First-principles data

At the MACE-MPA-0 (machine-learned potential) level, PtNi3Al4 (space group R3) shows an elastic stiffness c44 of 79.53 GPa, an isotropic Poisson ratio (VRH) of 0.305, a speed of sound (longitudinal, polycrystalline) of 5.872 km s⁻¹, a transverse wave speed cT in a polycrystalline solid of 3.110 km s⁻¹ and a Debye characteristic temperature from elastic data of 440.1 K.
According to SevenNet-0+D3(BJ) (machine-learned potential), Sn3SSe5 (space group P3m1) has an elastic stiffness c44 of 7.42 GPa and an isotropic Poisson ratio (VRH) of 0.343.
According to GGA-PBEsol, Cs2SnPbI6 (space group P4/mmm) has an elastic stiffness c44 of 3.83 GPa.
At the MACE-MPA-0 (machine-learned potential) level, Sr2TiIrO6 (space group P4/mmm) shows an elastic stiffness c44 of 67.25 GPa, an isotropic Poisson ratio (VRH) of 0.310, a speed of sound (longitudinal, polycrystalline) of 6.315 km s⁻¹, a transverse wave speed cT in a polycrystalline solid of 3.313 km s⁻¹ and a Debye characteristic temperature from elastic data of 475.1 K.
According to optB88-vdW, GaAlBi2 (space group P-4m2) (remark: doubtful) has an elastic stiffness c44 of 22.13 GPa, an isotropic Poisson ratio (VRH) of 0.285, a speed of sound (longitudinal, polycrystalline) of 3.098 km s⁻¹, a transverse wave speed cT in a polycrystalline solid of 1.699 km s⁻¹ and a Debye characteristic temperature from elastic data of 174.6 K.
At the MACE-MPA-0 (machine-learned potential) level, Sr2TiNbO6 (space group P4/mmm) shows an elastic stiffness c44 of 76.75 GPa.
According to SevenNet-0 (machine-learned potential), Sr2BiTaO6 (space group R-3) has an elastic stiffness c44 of 41.17 GPa, an isotropic Poisson ratio (VRH) of 0.342, a speed of sound (longitudinal, polycrystalline) of 5.123 km s⁻¹, a transverse wave speed cT in a polycrystalline solid of 2.510 km s⁻¹ and a Debye characteristic temperature from elastic data of 338.5 K.
According to Stillinger-Weber (force field), CdHgZnTe3 (space group P3m1) has an elastic stiffness c44 of 15.20 GPa, an isotropic Poisson ratio (VRH) of 0.327, a speed of sound (longitudinal, polycrystalline) of 3.275 km s⁻¹, a transverse wave speed cT in a polycrystalline solid of 1.659 km s⁻¹ and a Debye characteristic temperature from elastic data of 174.7 K.
At the SevenNet-l3i5 (machine-learned potential) level, Li6CSe (space group R-3m) shows an elastic stiffness c44 of 10.78 GPa.
At the PET-OMAD-S (machine-learned potential) level, InGaAsBi (space group R3m) shows an elastic stiffness c44 of 17.65 GPa, an isotropic Poisson ratio (VRH) of 0.305, a speed of sound (longitudinal, polycrystalline) of 3.335 km s⁻¹, a transverse wave speed cT in a polycrystalline solid of 1.768 km s⁻¹ and a Debye characteristic temperature from elastic data of 189.6 K.
At the MACE-MPA-0 (machine-learned potential) level, In8P7As (space group R3) shows an elastic stiffness c44 of 27.32 GPa, an isotropic Poisson ratio (VRH) of 0.296, a HV (empirical estimate) of 3.909 GPa, a speed of sound (longitudinal, polycrystalline) of 4.201 km s⁻¹, a transverse wave speed cT in a polycrystalline solid of 2.261 km s⁻¹ and a Debye characteristic temperature from elastic data of 257.7 K.
According to PET-OMat-S (machine-learned potential), ordered Ga0.2In0.8N (space group R3m) has an elastic stiffness c44 of 51.53 GPa.
According to GGA-PBE, LiGaS2 (space group R3m) has an elastic stiffness c44 of 7.00 GPa, a polycrystalline shear modulus in the Voigt-Reuss-Hill approximation of 14.63 GPa, an aggregate Young's modulus Y (VRH) of 40.30 GPa, an isotropic Poisson ratio (VRH) of 0.377, a speed of sound (longitudinal, polycrystalline) of 4.833 km s⁻¹ and a transverse wave speed cT in a polycrystalline solid of 2.147 km s⁻¹.
At the SevenNet-0 (machine-learned potential) level, Tl2PBr (space group P4/mmm) shows an elastic stiffness c44 of 5.41 GPa, an isotropic Poisson ratio (VRH) of 0.416, a speed of sound (longitudinal, polycrystalline) of 2.467 km s⁻¹, a transverse wave speed cT in a polycrystalline solid of 0.937 km s⁻¹ and a Debye characteristic temperature from elastic data of 107.9 K.
At the MACE-MPA-0 (machine-learned potential) level, Pt3PO4F3 (space group R3) shows an elastic stiffness c44 of 26.47 GPa, an isotropic Poisson ratio (VRH) of 0.259, a speed of sound (longitudinal, polycrystalline) of 2.733 km s⁻¹, a transverse wave speed cT in a polycrystalline solid of 1.560 km s⁻¹ and a Debye characteristic temperature from elastic data of 199.4 K.
According to GGA-PBE, MgGeN2 (space group R3m) has an elastic stiffness c44 of 52.90 GPa.
When Au (Fm-3m) is measured, the C44 is 42 GPa (fcc), the Poisson's ratio is 0.412 (isotropic-solid value), the longitudinal speed of sound is 3240 m/s, or 3.24 km/s (293 K, hard drawn), the transverse speed of sound is 1190 m/s (fcc) and the Debye temperature is 164 K (calorimetric, low temperature). According to RPBE, fcc Au has an elastic stiffness c44 of 22.18 GPa, an isotropic Poisson ratio (VRH) of 0.437, a speed of sound (longitudinal, polycrystalline) of 2.835 km s⁻¹, a transverse wave speed cT in a polycrystalline solid of 0.947 km s⁻¹ and a Debye characteristic temperature from elastic data of 121.3 K.
At the PET-OMat-S (machine-learned potential) level, Co10NiAg (space group P3m1) shows an elastic stiffness c44 of 57.84 GPa, an isotropic Poisson ratio (VRH) of 0.306, a speed of sound (longitudinal, polycrystalline) of 5.473 km s⁻¹, a transverse wave speed cT in a polycrystalline solid of 2.892 km s⁻¹ and a Debye characteristic temperature from elastic data of 426.9 K.
As measured, MgTiO3 (R-3) has a longitudinal speed of sound of 8.38 km/s (ilmenite structure, polycrystal), a transverse speed of sound of 4.49 km/s (ilmenite structure, polycrystal) and a Debye temperature of 687 K (from elastic constants, from the density and sound velocities measured by Liebermann). According to SevenNet-0 (machine-learned potential), geikielite (MgTiO3) has an elastic stiffness c44 of 68.27 GPa, an isotropic Poisson ratio (VRH) of 0.296, a speed of sound (longitudinal, polycrystalline) of 8.271 km s⁻¹, a transverse wave speed cT in a polycrystalline solid of 4.452 km s⁻¹ and a Debye characteristic temperature from elastic data of 674.7 K.
According to PET-OMAD-S (machine-learned potential), In3AlP4 (space group P3m1) has an elastic stiffness c44 of 27.29 GPa, an isotropic Poisson ratio (VRH) of 0.300, a HV (empirical estimate) of 4.817 GPa, a speed of sound (longitudinal, polycrystalline) of 5.114 km s⁻¹, a transverse wave speed cT in a polycrystalline solid of 2.735 km s⁻¹ and a Debye characteristic temperature from elastic data of 314.8 K.
According to Stillinger-Weber (force field), HgCd2SeTe2 (space group I-4m2) has an elastic stiffness c44 of 24.02 GPa, an isotropic Poisson ratio (VRH) of 0.305, a speed of sound (longitudinal, polycrystalline) of 3.320 km s⁻¹, a transverse wave speed cT in a polycrystalline solid of 1.757 km s⁻¹ and a Debye characteristic temperature from elastic data of 184.8 K.
At the SevenNet-0 (machine-learned potential) level, InSc3Al2N6 (space group P3m1) shows an elastic stiffness c44 of 53.42 GPa, an isotropic Poisson ratio (VRH) of 0.340, a speed of sound (longitudinal, polycrystalline) of 7.464 km s⁻¹, a transverse wave speed cT in a polycrystalline solid of 3.674 km s⁻¹ and a Debye characteristic temperature from elastic data of 515.8 K.
At the MACE-MPA-0 (machine-learned potential) level, Zr2Ta3C5 (space group R-3m) shows an elastic stiffness c44 of 224.0 GPa, an isotropic Poisson ratio (VRH) of 0.240, a speed of sound (longitudinal, polycrystalline) of 7.413 km s⁻¹, a transverse wave speed cT in a polycrystalline solid of 4.337 km s⁻¹ and a Debye characteristic temperature from elastic data of 627.5 K.
As measured, Cu (Fm-3m) has a C44 of 75.8 GPa (fcc), a Poisson's ratio of 0.35 (298 K), a longitudinal speed of sound of 4.76 km/s (293 K, ultrasonic), a transverse speed of sound of 2300 m/s (298 K) and a Debye temperature of 310 K (fcc, 298 K). At the GGA-PBE level, fcc Cu shows an elastic stiffness c44 of 78.46 GPa, an isotropic Poisson ratio (VRH) of 0.338, a speed of sound (longitudinal, polycrystalline) of 4.847 km s⁻¹, a transverse wave speed cT in a polycrystalline solid of 2.399 km s⁻¹ and a Debye characteristic temperature from elastic data of 350.4 K.